Computed values

| crystal | symmetry | system | experiment | functional | remark | result |
|---|---|---|---|---|---|---|
| CaNaBO3 | C2/c | - | - | LAK | - | mean electron mass 0.52 m_e |
| SnRe2WTe8 | Pm | at 4 GPa | - | rev-vdW-DF2 | - | lattice constant a 6.267 Å; lattice constant b 3.416 Å; lattice constant c 13.71 Å; density 9.624 g/cm³; mean distance to the nearest neighbour 2.748 Å |
| Sc3LuLa4O12 | P-1 | - | - | PBE | - | hole mass (harmonic mean over directions) 1.074 m_e |
| TiGeO4 | Cmmm | -1% biaxial strain in the (100) plane | - | GW (G₀W₀@PBEsol) | - | calculated band gap 2.90 eV |
| Mn3Se2 | P4mm | - | - | PBE | - | density of states within about 0.2 eV of the Fermi level 0.716 states/eV per atom; spin polarisation near the Fermi level -29.36 %; largest spin moment on one atom 2.416 μB |
| TaHfN2 | P-6m2 | at 2 GPa | - | PW91 | - | density of states within about 0.2 eV of the Fermi level 0.320 states/eV per atom; mean Fermi velocity 4.947 10⁵ m/s |
| BaSrCuO3 | Imm2 | - | - | revTPSS | doubtful: it includes the strain energy of another functional's geometry | energy of formation -1.99 eV/atom |
| ordered Ga0.5Al0.5N | P3m1 | - | - | PBEsol | - | energy of formation -1.05 eV/atom |
| Al3Ga3AsP5 | P1 | shear strain of +4.5% between the [100] and [001] directions | - | PBE | - | mean distance to the nearest neighbour 2.375 Å; shortest distance from P to its first shell of neighbours 2.359 Å; longest distance from P to its first shell of neighbours 2.428 Å |
| ReTiMo2Te8 | Pmm2 | +2.25% shear strain between [100] and [010] | - | rVV10 | - | density of states within about 0.4 eV of the Fermi level 0.603 states/eV per atom; energy relative to the unstrained cell 0.882 meV/atom; shear stress 0.350 GPa |
| ceria (CeO2) | Fm-3m | +2% biaxial strain in the (111) plane | - | LDA | doubtful | hole mass (harmonic mean over directions) 1.382 m_e |
| ordered TlZn0.5Hg0.5Br3 | P4/mmm | at 4.5 GPa | - | PBE | - | calculated band gap 0.00 eV |
| hexagonal InN | - | ε_biax = +1.5% in the (0001) plane | - | PBEsol | - | energy relative to the unstrained cell 4.936 meV/atom; mean in-plane stress, positive in tension 3.619 GPa |
| CuSn | P6/mmm | - | CuSn (P63/mmc): volume 19.33 Å³/atom (diffraction) | RPBE | - | volume 20.6 Å³/atom |
| In5GaN6 | Pmm2 | - | - | r2SCAN | - | energy of formation -0.15 eV/atom |
| NaHgSb | P63/mmc | - | - | LDA | - | energy of formation -0.25 eV/atom |
| SnSi2 | Imma | - | - | PET-MAD-S 1.6 (machine-learned potential) | - | volume 24.3 Å³/atom |
| Cu5Cl4Br | I4/mmm | - | - | PBE+D3(BJ) | doubtful | mean electron mass 0.25 m_e |
| Ir3ZrB2 | P6/mmm | - | - | optB88-vdW | - | density of states within about 0.2 eV of the Fermi level 0.383 states/eV per atom |
| Mn2CoNi | Pmmm | +2% biaxial strain in the (001) plane, other dimensions held | - | AM05 | - | calculated band gap 0.00 eV |
| ordered PbZr0.5Hf0.5O3 | P4mm | ε_biax = +1% in the (001) plane | - | PBEsol | - | calculated band gap 2.11 eV |
| Al3As2Sb | I-4m2 | ε_biax = -1% in the (001) plane | - | LDA | - | energy relative to the unstrained cell 1.613 meV/atom; mean in-plane stress, positive in tension -1.078 GPa |
| Co5Ir | Amm2 | at 1.5 GPa | - | PBEsol | - | calculated band gap 0.00 eV |
| Sb2S3 | R-3m | ε_biax = -0.5% in the (0001) plane | unstrained Sb2S3 (Pnma): volume 24.30 Å³/atom (diffraction) | PET-OMAD-S+D3(BJ) (machine-learned potential) | - | volume 22.2 Å³/atom |
| YGaAlN3 | P3m1 | - | - | r2SCAN | - | energy of formation -0.98 eV/atom |
| NiCuPtCo | P4mm | in the unit cell of CoPtPdNi | - | WC | - | density of states within about 0.2 eV of the Fermi level 1.101 states/eV per atom; mean Fermi velocity 2.834 10⁵ m/s; spin polarisation near the Fermi level -58.09 %; largest spin moment on one atom 1.865 μB |
| Au5As | R32 | - | - | r2SCAN | - | density of states at the Fermi level 0.288 states/eV per atom |
| wurtzite GaN | P63mc | +1.5% biaxial strain in the (11-20) plane | unstrained GaN (P63mc): highest zone-centre phonon 692 cm⁻¹ (300 K, inelastic x-ray scattering) | GFN1-xTB (tight binding) | without LO-TO splitting | top optical phonon 442 cm-1 |
| ordered Sn0.1Si0.4Ge0.5 | Imm2 | - | - | PBE | - | energy of formation 0.06 eV/atom |
| ordered In0.5Al0.5N | P3m1 | ε_biax = +1.5% in the (0001) plane | In0.5Al0.5N (alloy, wurtzite, P63mc): optical gap 2.56 eV (film, sputtered on sapphire, degenerate n-type 10^20-10^21 cm-3, Burstein-Moss shifted) | HSE06@PBE | - | calculated smallest direct gap 2.182 eV |
| PtNiGe | P3m1 | - | - | WC | - | density of states within about 0.2 eV of the Fermi level 0.470 states/eV per atom |
| ordered Mg0.2Zn0.8O | Cm | ε_biax = +0.5% in the (100) plane | - | PBEsol | - | volume 11.9 Å³/atom |